Measurements on K2O (Fm-3m) find a = 6.449 Å (antifluorite). We ran HSE06 on antifluorite K₂O (space group No. 225) and found that its lattice parameter a is 6.392 Å.

Experimentally, Cr2 O8 Sr3 (R-3m) has a volume of 13.89 Å³/atom (diffraction). When Cr2 O8 Sr3 (space group No. 166) is calculated with revPBE, the mean atomic volume is 14.8 Å³/atom.

We ran r2SCANh on Gd2CuO4 (space group I4/mmm) (remark: in its own antiferromagnetic order) and found that its total magnetic moment per atom is 0.00 μB per atom.

As measured, O20 P5 Rb3 Ti3 (Pca21) has a band gap of 3.54 eV (orthorhombic, UV-Vis diffuse reflectance). We ran HLE17 on O20 P5 Rb3 Ti3 (space group No. 29) (on the r2SCAN structure) and found that its calculated lowest direct bandgap is 2.66 eV.

In the lab, ZrSi (Pnma) shows a volume of 17.41 Å³/atom (diffraction). We ran vdW-DF3-opt2 on α-ZrSi and found that its mean atomic volume is 17.6 Å³/atom.

As measured, Ag (Fm-3m) has a longitudinal speed of sound of 3.65 km/s (298 K), a transverse speed of sound of 1.61 km/s (polycrystal, 295 K) and a Debye temperature of 215 K (fcc, 298 K). We ran PBEsol on Ag (space group Fm-3m) and found that its P-wave velocity is 3.93 km s⁻¹, its transverse acoustic velocity is 1.80 km s⁻¹ and its Debye temperature is 233 K.

Experimentally, Nd1 Pt2 (Fd-3m) has a = 7.694 Å (C15 Cu2Mg type). When Nd1 Pt2 (space group No. 227) is calculated with r2SCAN+D3, the lattice parameter a is 7.718 Å.

Measurements on Fe4N (Pm-3m) find a saturation moment per atom of 1.78 μB (0 K, absolute saturation). When γ′-Fe₄N (space group No. 221) is calculated with MS2, the total magnetic moment per atom is 2.08 μB per atom.

When NH6AsO4 (I-42d) is measured, the formation enthalpy is -1059.8 kJ/mol, or -0.91534 eV/atom (single crystal, 298.15 K). We ran r2SCAN+D3 on NH6AsO4 (space group I-42d) and found that its formation energy from the elements is -0.95 eV per atom.

Experiment gives FeGe (P213) a Debye temperature of 390 K (cubic B20, single crystal, calorimetric, low-temperature specific heat). We ran revPBE+D3 on B20 FeGe (space group No. 198) and found that its P-wave velocity is 6.04 km s⁻¹, its transverse acoustic velocity is 3.37 km s⁻¹ and its Debye temperature is 486 K.

As measured, Fe3Ga (Fm-3m) has a = 5.812 Å. When D03 Fe₃Ga (space group No. 225) is calculated with rev-vdW-DF2, the lattice parameter a is 5.713 Å.

In the lab, KBH4 (Fm-3m) shows a formation enthalpy of -226.9 kJ/mol, or -0.39194 eV/atom (single crystal, 298.15 K). When tetragonal KBH₄ is calculated with BEEF-vdW, the formation energy from the elements is -0.41 eV per atom.

In experiments on CrO2 (P42/mnm), the saturation moment per atom is 0.67 μB (rutile, magnetization). When rutile CrO2 (space group P42/mnm) is calculated with r2SCAN0, the total magnetic moment per atom is 0.67 μB per atom.

As measured, Ir1 Sn2 (Fm-3m) has a = 6.338 Å (fluorite type). When Ir1 Sn2 (space group No. 225) is calculated with r2SCAN, the lattice parameter a is 6.368 Å.

Experimentally, Ca1 Cu1 O7 P2 (P21/c) has a volume of 11.77 Å³/atom (diffraction). We ran HSE06 on Ca1 Cu1 O7 P2 (space group No. 14) and found that its mean atomic volume is 12.0 Å³/atom.

We ran MS2 on ordered Ba₀.₅Sr₀.₅TiO₃ (space group No. 225) and found that its mean atomic volume is 12.3 Å³/atom.

In experiments on Mo1 O5 V1 (P4/n), the ordered moment is 0.41 μB (for V, 2 K, neutron powder diffraction). We ran revTPSS on Mo1 O5 V1 (space group No. 85) and found that its spin moment per V atom is 0.61 Bohr magnetons.

We ran B3LYP on Ga1 Nd1 O3 (space group No. 62) and found that its formation energy from the elements is -2.83 eV per atom.

We ran r2SCAN on Sr2ZnSn2OS6 (space group P-421m) and found that its E_coh is 4.07 eV per atom.

We ran B3LYP on ulexite (NaCaB₅O₆(OH)₆·5H₂O) and found that its single-crystal elastic constant C33 is 59.1 GPa, its single-crystal elastic constant C44 is 16.0 GPa and its single-crystal elastic constant C66 is 12.3 GPa.

Measurements on Pd2HfIn (Fm-3m) find a = 6.534 Å (polycrystal, powder X-ray diffraction). When Heusler Pd₂HfIn is calculated with rVV10, the lattice parameter a is 6.637 Å.

We ran PBE+D3 on PbVO3Cl (space group Pnma) and found that its formation energy from the elements is -1.92 eV per atom.

When CuV2S4 (space group Fd-3m) is calculated with vdW-DF-cx (remark: in its own antiferromagnetic order), the total magnetic moment per atom is 0.00 μB per atom.

In experiments on Sn2P2Se6 (P21/c), a = 6.81, b = 7.679, c = 11.706 Å (diffraction structure determination, on the paper's own axes). When Sn2P2Se6 (space group P21/c) is calculated with PBEsol, the lattice parameter a is 6.838 Å, the unit-cell parameter b is 7.633 Å, the length of lattice vector c is 11.499 Å and the ∠(a, c) is 124.95 degrees.

We ran PBE0 on O8 Te3 Zn2 (space group No. 15) and found that its high-frequency dielectric constant is 3.70.

Measurements on BeAlSiO4(OH) (P21/c) find a formation enthalpy of -2533 kJ/mol (euclase, 298 K). We ran BEEF-vdW on euclase (BeAlSiO₄(OH)) and found that its formation energy from the elements is -2.55 eV per atom.

We ran r2SCANh on α-MgH₂ (space group No. 136) and found that its calculated lowest direct bandgap is 5.94 eV.

In experiments on ZnSnAs2 (I-42d), the band gap is 0.7 eV (polycrystal, thermal gap from Arrhenius slope of high-temperature conductivity). We ran HISS on chalcopyrite ZnSnAs₂ (on the r2SCAN+rVV10 structure) and found that its calculated bandgap is 1.09 eV.

When Cd1 In2 S4 (Fd-3m) is measured, the volume is 22.48 Å³/atom (diffraction). We ran HSE06 on Cd1 In2 S4 (space group No. 227) and found that its mean atomic volume is 23.1 Å³/atom.

When LuPO4 (I41/amd) is measured, the formation enthalpy is -1956 kJ/mol (powder, 298.15 K, oxide-melt solution calorimetry). When zircon-type LuPO₄ is calculated with revPBE+D3, the formation energy from the elements is -2.94 eV per atom.

We ran BEEF-vdW on Pr3Ga3Ge2O10S3 (space group P-62c) and found that its lattice parameter a is 10.244 Å and its length of lattice vector c is 7.479 Å.

We ran r2SCAN+D4 on Ca2 Cu1 O3 (space group No. 71) (remark: in its own antiferromagnetic order) and found that its total magnetic moment per atom is 0.00 μB per atom.